Calculated properties

According to r2SCAN meta-GGA, YPd2Al in Fm-3m has an average volume per atom of 17.9 Å3/atom.

At the r2SCAN meta-GGA level, the (100) surface of La3Ni6Ga2 in Im-3m (no spin) shows a surface energy σ of 1.14 J m-2.

At the r2SCAN meta-GGA level, the (101) surface of ZrO2 in P42/nmc shows a valence band maximum below the vacuum level of 7.26 eV.

At the r2SCAN meta-GGA level, NaHg3 in P63/mmc shows a net magnetic moment μ of 0.00 μB/atom.

At the r2SCAN+rVV10 level, cubic gallium mononitride shows an elastic shear modulus of 112 GPa and a Young modulus of 284 GPa. In the lab, GaN (F-43m) shows a Young's modulus of 293 GPa (film, Berkovich nanoindentation). In the lab, GaN (P63mc) shows a shear modulus of 118 GPa.

According to r2SCAN meta-GGA, Zr6Cu16Al7 in Fm-3m has a net magnetic moment μ of 0.00 μB/atom.

At the r2SCAN meta-GGA level, the (1 0 5) face of Dy3SiS2 in Immm shows a surface energy σ of 0.88 J m-2.

According to r2SCAN meta-GGA, InAl3N4 in Cm has a computed band gap Eg of 2.78 eV.

According to r2SCAN meta-GGA, MgNi in Pm-3m has a spin polarization P of the electric current (P < 0 for minority spin) of 48 %, a min. plasma freq. over all directions of 6.26 eV, a maximum directional plasma frequency ωp,max of 6.26 eV, a product of bulk resistivity and electron mean free path of 10.7 10⁻¹⁶ Ω m², a ρλ along the best axis of 10.7 10⁻¹⁶ Ω m² and a resistivity × electron MFP, worst axis of 10.7 10⁻¹⁶ Ω m².

At the r2SCAN meta-GGA level, the (11-21) face of Zr3O in P6322 shows a r2SCAN molecular adsorption energy of NH3 of -1.19 eV.

At the r2SCAN meta-GGA level, GaTi2F9 in P-3m1 shows a density of 3.20 g/cc, an energy above the convex hull of competing phases of 21 meV/atom and a cohesive energy per atom of 5.06 eV/atom.

At the r2SCAN+rVV10 level, CuGa3(NO2)4(NO3)16 in C2 shows an average volume per atom of 12.2 Å3/atom.